Calculated properties

Compound  Space group  System  Theory  Remark  Highest Γ-point phonon frequency [cm^-1]  experimental value
In2TeSe  -  sheet  PBE  without LO-TO splitting  209  -
sulvanite Cu3NbS4  P-43m  +2% uniaxial strain along [001]  AM05+U  without LO-TO splitting  440  unstrained Cu3NbS4 (P-43m): highest zone-centre phonon = 440 cm⁻¹ (infrared reflectivity)